r2SCAN run on Ag3O (space group P6322) finished: volumetric mass density = 8.84 g cm⁻³, signed distance to the hull of all other phases (positive above) = 84 meV atom⁻¹, E_coh = 2.91 eV/atom, DOS(E_F) = 0.15 per eV per atom
r2SCAN+U+rVV10 run on rhombohedral InCr₃O₆ (space group R3) finished: magnetic moment per atom = 0.30 Bohr magnetons per atom
r2SCAN run on rhombohedral Li₂Pb₂Te₃ (space group R3̄m) finished: ΔH_f = -0.79 eV/atom
a learned potential, quasi-harmonic to first order, on a structure that the potential relaxed and DFT didn't run on tetragonal TbPd₂AsP (space group I4mm) finished: average linear thermal expansion coefficient at 300 K (machine-learning potential) = 15.3 ppm/°C, Grüneisen parameter γ at 300 K (MLIP) = 2.64, α_V K_T (300 K, ML potential) = 6.03 MPa/K, linear thermal expansion coefficient along the a axis at 300 K from a machine-learning potential = 8.4 ppm/°C, b-axis CTE at 300 K (ML potential) = 8.4 ppm/°C, thermal expansion coefficient along the c axis at 300 K from a machine-learned potential = 28.9 ppm/°C
linear response in PBEsol run on PdBeAs (space group F-43m) finished: electron-phonon coupling constant λ = 1.00
r2SCAN+rVV10 run on RbAsSe2 (space group P-1) finished: atomic volume = 32.6 Å³ per atom; vs observed: RbAsSe2 (C2/c): volume = 32.94 Å³/atom (diffraction)
r2SCAN+rVV10 run on rhombohedral NaPF₆ (space group R3̄) finished: atomic volume = 15.1 Å³ per atom; vs observed: NaPF6 (Fm-3m): volume = 13.79 Å³/atom (diffraction)
Boltzmann equation in PET-MAD, on a structure that the potential relaxed and DFT didn't run on orthorhombic ThCu₂P₂ (space group Pnma), temperature: 300 finished: MLIP-BTE ⟨κ_lat⟩ at 300 K = 2.91 W/(m·K), lattice thermal conductivity along the most conductive direction at 300 K from the Boltzmann transport equation with a machine-learned potential = 4.51 W/(m·K), phonon thermal conductivity κ_ph in the direction where it is lowest, from the Boltzmann equation with an ML potential at 300 K = 2.08 W/(m·K), κ_L anisotropy (max/min) at 300 K from the phonon BTE with an ML potential = 2.17, average isotopically pure lattice thermal conductivity at 300 K (BTE, machine-learning potential) = 2.91 W/(m·K), phonon ⟨Γ/ω⟩ at 300 K (MLIP, BTE) = 2.4 %